Simulation summary

## monoclinic Sn6S3SeTe2 in #12
rev-vdW-DF2 results
volume per atom: 29 Å^3/atom

## rhombohedral Li2TaNbO6 in #148, +2% uniaxial strain along [1-100]
PW91 results
volume per atom: 11 Å^3/atom

## hexagonal Sc2CuO3S in #187
DFT (PBEsol) results
volume per atom: 14 Å^3/atom

## orthorhombic Fe3CoPdNi in #38, -1.5% uniaxial strain along [001]
EAM (force field) results
volume per atom: 12 Å^3/atom

## LiCuTi4S8 in F-43m, +1% uniaxial strain along [111]
DFT (PBE) results
volume per atom: 18 Å^3/atom

## gamma-Ni
DFT (LDA) results
volume per atom: 10 Å^3/atom
expt.: volume = 10.94 Å³/atom (diffraction)

## trigonal Co2CuAl2 in #156
DFT (PBEsol) results
volume per atom: 13 Å^3/atom

## trigonal Zn3SeTe2 in #164
PET-MAD-S 1.6 (machine-learned potential) results
volume per atom: 22 Å^3/atom

## monoclinic InGa2AlSb4 in #8, +1% uniaxial strain along [100]
MACE-MPA-0 (machine-learned potential) results
volume per atom: 31 Å^3/atom

## ZnSnN2 in P3m1
CHGNet 0.3.0 (machine-learned potential) results
volume per atom: 14 Å^3/atom

## zinc-blende AgI, started as zinc blende
GFN1-xTB (tight binding) results
volume per atom: 36 Å^3/atom
expt.: volume = 34.31 Å³/atom (diffraction)

## tetragonal Hg3STe2 in #119
MACE-MPA-0 (machine-learned potential) results
volume per atom: 34 Å^3/atom